DFT results

We ran r2SCAN+rVV10 on the (110) facet of elpasolite Rb2NaCrF6 (5.9 Å film) and found that its magnetic moment per atom is 0.3 Bohr magnetons per atom.
We ran DFT (PBEsol) on a Zr-on-Ta substitution in orthorhombic TiTaCo5Pt (Pmm2) (1 in 4) and found that its density of states within about 0.4 eV of the Fermi energy is 1.128 states/eV per atom.
We ran DFT (PBEsol) on the (110) facet of orthorhombic MnFe3PtPd (Pmm2) (4.3 Å film) and found that its magnetic moment per atom is 2.2 Bohr magnetons per atom.
We ran DFT (PBEsol) on a Ge-on-Si substitution (site 1 of 5) in monoclinic CoNi4Si10 (C2/m) (1 in 30) and found that its ΔE_sub is 0.5 eV.
When trigonal RaGaAs (P3m1) is calculated with DFT (PBEsol), the Voigt–Reuss–Hill shear modulus is 21.72 GPa, the VRH-averaged elastic modulus E is 55.17 GPa, the stiffness matrix element C11 is 65.97 GPa, the stiffness matrix element C12 is 20.12 GPa, the stiffness matrix element C13 is 32.33 GPa and the stiffness matrix element C33 is 58.91 GPa.
When the (100) surface of InGa5N6 (C2) (14.6 Å film) is calculated with DFT (PBEsol), the surface formation energy is 1.8 J/m^2.
We ran HISS+SOC on the (110) facet of tetragonal Mg2RhAu (P4/mmm) (6.9 Å film) (remark: doubtful: it includes the strain energy of another functional's geometry) and found that its surface formation energy is 1.3 J/m^2.
When an Al-on-Sn substitution in orthorhombic ScAgSnS4 (Imma) (1 in 4) is calculated with HSE06 hybrid DFT (remark: doubtful: a missing or small moment may come from starting with too little spin, or none), the calculated gap between the highest occupied and lowest unoccupied levels is 0.000 eV.
We ran TM on trigonal Ca2Pd4InSn (P-3m1) and found that its density of states within about 0.4 eV of the Fermi energy is 0.477 states/eV per atom.
When a Pb-on-Ag substitution in cesium silver bismuth chloride double perovskite (Fm-3m) (1 in 4) is calculated with DFT-LDA, the calculated widest band gap in the vicinity of the Fermi level is 1.446 eV and the calculated gap between the highest occupied and lowest unoccupied levels is 0.000 eV. When undoped Cs2AgBiCl6 (double perovskite, Fm-3m) is measured, the band gap is 2.77 eV.
When a sheet of YFBr2 (Immm) (4 layers) is calculated with HSE06+D3, the CBM depth below vacuum is 3.4 eV.
When the (110) facet of cubic RuSn (Pm-3m) (4.5 Å film) is calculated with r2SCAN+SOC, the surface formation energy is 1.3 J/m^2.
We ran HSE06 hybrid DFT on a Hg-on-In substitution (3-fold site) in orthorhombic IrIn3 (Cmcm) (1 in 18) (remark: doubtful: it includes the strain energy of another functional's geometry) and found that its ΔE_sub is 0.5 eV.
When neutral antisite Al on the Si sublattice in cubic RuRhAlSi (F-43m) (32-atom cell) is calculated with HISS, the density of states within about 0.4 eV of the Fermi energy is 0.131 states/eV per atom.
We ran PBEsol+DMFT on tetragonal Fe4Pd3Ni (I4/mmm) and found that its largest long-lived d-shell local moment in the paramagnetic state is 2.594 μB and its maximum equal-time d-shell moment is 2.798 μB.
We ran DFT (PBEsol) on the (100) facet of tetragonal ordered Hg0.4Zn0.6S0.8Se0.2 (I-4m2) (5.9 Å film) and found that its CBM depth below vacuum is 4.3 eV.
When monoclinic In4Sb2Te9 (C2/m) is calculated with r2SCAN+D3(BJ), the V/N is 32 A^3/atom.
When the (001) surface of LaSe2 (P21/c) (4.2 Å film) is calculated with HISS+SOC, the CBM depth below vacuum is 3.4 eV.
When monoclinic HfTa3N6 (P21/m) is calculated with rev-vdW-DF2, the density of states within about 0.4 eV of the Fermi energy is 0.222 states/eV per atom.
We ran DFT (PBEsol) on a La-on-Y substitution in tetragonal YMnCrSi2 (I-4m2) (1 in 5) and found that its lattice parameter a is 3.912 Å, its c is 10.37 Å, its doped-site bond distance d_avg, averaged over the 16 nearest neighbours is 3.149 Å and its change in average atomic volume is 2.347 %.
We ran rVV10 on a sheet of CaBiBS4 (C2/m) (1 layer) (remark: doubtful) and found that its hole effective mass (harmonic mean over directions) is 0.580 mₑ.
We ran PBEsol+U on a neutral Mn vacancy in rhombohedral Mn2Cr3AlSe8 (R-3m) (28-atom cell) and found that its net spin magnetisation per cell is 31 μB and its largest local magnetic moment (spin contribution) is 4.434 μB.
We ran DFT (PBEsol) on W substituting for Nb (site 5 of 7) in HfNb7C6Si2 (P3m1) (3.57% W) (remark: doubtful: a reported test of magnetic order or of stability may not show what is said of it) and found that its density of states within about 0.4 eV of the Fermi energy is 0.380 states/eV per atom.
When an Al-on-Co substitution (6-fold site) in cubic Hf4Co7Si6 (Im-3m) (1 in 14) is calculated with r2SCAN meta-GGA, the ΔE_sub is 1.9 eV.
When a Ba-on-Cs substitution in tetragonal Cs2CaF4 (I4/mmm) (1 in 10) is calculated with r2SCAN+D3(BJ)-ATM+SOC (remark: doubtful: it includes the strain energy of another functional's geometry), the ΔE_sub is 1.0 eV.
When a neutral As self-interstitial in tetragonal CaNi2SiAs (I4mm) (25-atom cell) is calculated with DFT-LDA, the density of states within about 0.4 eV of the Fermi energy is 0.466 states/eV per atom.
When the (11-20) facet of hexagonal Ti4InC2P (P-6m2) (6.2 Å film) is calculated with r2SCAN+SOC, the work function Φ is 3.7 eV.
We ran r2SCAN meta-GGA on a Te-on-S substitution in monoclinic AgCNS (C2/c) (1 in 8) and found that its calculated widest band gap in the vicinity of the Fermi level is 2.574 eV and its calculated gap between the highest occupied and lowest unoccupied levels is 2.574 eV. As measured, AgCNS (C2/c) has a band gap of 3.4 eV (powder, nanostructure, diffuse reflectance).
We ran r2SCAN meta-GGA on the (110) surface of Au3Ag7 (C2/m) (7.8 Å film) and found that its surface formation energy is 1.1 J/m^2.
We ran r2SCAN meta-GGA on orthorhombic Ti2Nb2NiCu3 (Pmm2) and found that its density of states within about 0.4 eV of the Fermi energy is 0.574 states/eV per atom.
When the (100) facet of tetragonal Nb2PdSi2 (P4/mbm) (19.1 Å film) is calculated with vdW-DF2, the density of states within about 0.2 eV of the Fermi energy is 0.740 states/eV per atom.
We ran r2SCAN meta-GGA on a neutral Sb vacancy in t-sodium thioantimonate (32-atom cell, from the pure elements) and found that its formation energy E_f is 6.2 eV.